Simulation summary

compound  symmetry  functional  remark  result  experimental value
ZnAs (zinc monoarsenide)  #61  vdW-DF3-opt2  -  E_form -0.13 eV atom⁻¹  -
tetradymite-type Sb2Te2Se  -  B3LYP  it relaxed far from the starting structure  cell parameter a 4.295 angstrom; c-axis length 47.546 angstrom  a = 4.188, c = 29.937 Å (302 K, diffraction)
sapphire (aluminium oxide)  -  LAK  -  cell parameter a 4.771 angstrom; c-axis length 13.026 angstrom  a = 4.758 Å (sapphire)
ReB4 (rhenium tetraboride)  #194  r2SCAN0  -  bulk elastic modulus 343 GPa  -